compound & theory & volume [Å³/atom] & observed \\
\hline
wurtzite magnesium telluride & PET-OMat-S+D3(BJ) (machine-learned potential) & 33.0 & volume 33.00 Å³/atom (diffraction) \\